DFT results

When TiCr5Ga2 [P-4m2] is calculated with r2SCAN, the unit-cell parameter a is 4.658 Å, the unit cell dimension c is 4.582 Å, the ρ is 7.470 g/cm^3 and the average nearest-neighbour interatomic distance is 2.337 Å. We ran r2SCAN on Ir4P4Te3S [R3] (+3% biaxial strain in the (0001) plane) and found that its E_strain is 27.78 meV/atom and its mean in-plane stress (negative in compression) is 7.911 GPa. When chalcopyrite AgGaS2 (-1.5% biaxial strain parallel to (001)) is calculated with r2SCAN, the ε(0) is 9.0. Experiment gives unstrained AgGaS2 (I-42d) a static permittivity of 8.41 (average over crystal directions). When WPt5 [P-62m] (+1% uniaxial strain along [1-100]) is calculated with EAM (force field), the E_strain is 0.703 meV/atom and the uniaxial tensile stress (negative in compression) is 1.396 GPa. When AlGeO3 [P-31m] is calculated with MS-B86bl, the effective mass of electrons is 0.40 m₀. When Li2SnS3 [Imm2] is calculated with PET-MAD-S 1.6 (machine-learned potential) (remark: without LO-TO splitting), the highest phonon wavenumber at q = 0 (without LO–TO splitting) is 387 1/cm. We ran r2SCAN+D3(BJ) on layered hexagonal MgMoN2 (ε_biax = +4.5% in the (10-10) plane, all other strains zero) and found that its E_strain is 71.31 meV/atom and its mean in-plane stress (negative in compression) is 23.93 GPa. When SbSe [P-3m1] is calculated with HSE06+D3(BJ), the V/N is 26.0 Å³/atom. We ran HSE06 on SrCd2PbTeSe3 [Pm] and found that its ρ is 5.723 g/cm^3, its average nearest-neighbour interatomic distance is 2.726 Å, its unit-cell parameter a is 7.399 Å, its unit-cell edge length b is 4.470 Å, its unit cell dimension c is 7.757 Å and its conventional unit-cell parameter β is 89.93 °. We ran r2SCAN on KAu2SbSe4 [I-42m] (at the lattice parameters of KAg2SbSe4) and found that its frequency of the lowest Γ-point optical mode (negative values denote imaginary frequencies) is -59.18 1/cm. We ran PET-MAD-S 1.6 (machine-learned potential) on NbMo3 [P42/mmc] and found that its C44 is 63.75 GPa, its Poisson's ratio from the Hill-averaged bulk and shear moduli is 0.334, its longitudinal wave speed c_L in a polycrystal is 5.528 km/s, its transverse sound velocity v_t of the polycrystalline aggregate is 2.763 km/s and its θ_D from the mean sound velocity is 363.6 K. We ran r2SCAN on Mo4AlPt3 [Amm2] and found that its V/N is 15.2 Å³/atom. When Au4O3 [I41/amd] is calculated with BEEF-vdW, the mean density of states in a window of roughly ±0.4 eV centred on E_F is 0.386 states/eV per atom. We ran r2SCAN on MgTlBiCl6 [P312] (+2.4% biaxial strain in the (11-20) plane, other dimensions held) and found that its average nearest-neighbour interatomic distance is 2.643 Å, its d_min(Bi–first shell) is 2.731 Å and its longest Bi–X distance (X = first-shell neighbor) is 2.748 Å. When Ba2Cu [Amm2] is calculated with LDA, the mean density of states in a window of roughly ±0.2 eV centred on E_F is 0.960 states/eV per atom and the mean magnitude of the group velocity on the Fermi surface is 3.036 10⁵ m/s. We ran PBEsol+D3(BJ) on KLaAg2I6 [R3] and found that its computed lowest direct band-gap energy E_dir is 1.654 eV. We ran EAM (force field) on Ta4Mo [I4/m] and found that its V/N is 17.5 Å³/atom. We ran HSE06 on RbBa2TlI6 [R3] and found that its computed E_g is 4.79 eV. When CsRb2Au3 [P4/mmm] is calculated with HSE06, the computed lowest direct band-gap energy E_dir is 1.756 eV. When Co8N [Fm-3m] is calculated with PBEsol+SOC, the mean density of states in a window of roughly ±0.2 eV centred on E_F is 1.170 states/eV per atom, the maximum site-projected spin moment is 1.888 Bohr magnetons and the largest magnitude of the atomic orbital moment μ_L is 0.099 Bohr magnetons. When SrGeS2 [R-3m] is calculated with LDA, the computed lowest direct band-gap energy E_dir is 1.565 eV. We ran r2SCAN on CsAsN2 [Fd-3m] (remark: doubtful) and found that its harmonic average of the effective mass of holes over crystal directions is 0.988 m₀. When Al2BAs3 [P3m1] is calculated with MS2, the V/N is 19.8 Å³/atom. When Pd7Cd [Fm-3m] (+2.4% uniaxial strain parallel to [110]) is calculated with HSE06, the mean density of states in a window of roughly ±0.2 eV centred on E_F is 1.042 states/eV per atom, the E_strain is 1.770 meV/atom and the uniaxial tensile stress (negative in compression) is 0.961 GPa.